According to SCAN, NbWO4 (P-3m1, #164) has a theoretical bandgap energy of 0.00 eV.
At the WC level, Sr2SnS4 (Ama2, #40) ((010)-plane biaxial strain: +2.4%) shows a theoretical bandgap energy of 2.29 eV.
At the r²SCAN level, HfRu2NiSi4 (Pm, #6) (ε_[001] = +1%, uniaxial) shows a theoretical bandgap energy of 0.00 eV.
At the PBE level, MgHgZnTe3 (P3m1) (-4.5% biaxial strain in the (0001) plane, other dimensions held) shows a theoretical bandgap energy of 0.52 eV.
According to HSE06@PBE, Ga8PAs7 (Cm, #8) has a theoretical bandgap energy of 1.03 eV.
According to PBEsol, PbCrO3 (Pm-3m, #221) (using the PbVO3 cell parameters) has a theoretical bandgap energy of 0.00 eV.
According to SCAN, KInSTe (Pmm2, #25) has a theoretical bandgap energy of 0.17 eV.
At the HSE03 level, TiSi2C3 (P63mc, #186) shows a theoretical bandgap energy of 1.71 eV.
At the LDA level, AgCu2Pb (F-43m, #216) shows a theoretical bandgap energy of 0.00 eV.
According to HSE06, InScAl2N4 (P3m1) (-1% biaxial strain in the (10-10) plane) has a theoretical bandgap energy of 2.70 eV.
According to PBE+D3, Bi2AuCuS4 (Pm, #6) ((001)-plane biaxial strain: +1.5%) (remark: doubtful: the gap is so narrow that the bands may be crossed or inverted) has a theoretical bandgap energy of 0.09 eV.
According to PBE, orthorhombic perovskite BaTiO3 has a theoretical bandgap energy of 2.38 eV. In the lab, BaTiO3 (perovskite, P4mm) shows a band gap of 3.3 eV (approximate).
At the PBE0 level, Zn2VAsO7 (Cm, #8) shows a theoretical bandgap energy of 4.93 eV.
According to PBE+D3(BJ), zinc blende AlN ((110)-plane biaxial strain: +1.6%) has a theoretical bandgap energy of 3.17 eV. As measured, unstrained AlN (zincblende, F-43m) has a band gap of 5.34 eV.
At the PBE level, TaAs (Fm-3m, #225) shows a theoretical bandgap energy of 0.00 eV.
According to PBE, In2O3 (Pnma) (remark: doubtful: the gap is so narrow that the bands may be crossed or inverted) has a theoretical bandgap energy of 0.11 eV. As measured, In2O3 (cubic bixbyite, Ia-3) has a band gap of 2.9 eV.